Simulation summary

Experimentally, BaSnO3 (Pm-3m) has a thermal conductivity of 9.7 W/(m K) (polycrystal, 95% dense, 295 K, from thermal diffusivity and heat capacity).
Task: estimate the Boltzmann equation in PET-MAD, on a structure that the potential relaxed and DFT didn't result for BaSnO3 [Pm-3m] (temperature: 300).
Answer: MLIP-BTE ⟨κ_lat⟩ at 300 K 8.98 W/m·K, BTE-calculated κ_latt in the direction of easiest heat flow at 300 K (ML interatomic potential) 8.98 W/m·K, smallest eigenvalue of κ_lat (ML potential, phonon BTE, T = 300 K) 8.98 W/m·K, max-to-min anisotropy ratio of the phonon thermal conductivity at 300 K from BTE calculations with a machine-learned force field 1.00, direction-averaged LTC in the isotopically pure limit at 300 K (MLP-based phonon BTE) 9.09 W/m·K and MLIP-BTE average phonon linewidth normalized by frequency at 300 K 2.11 %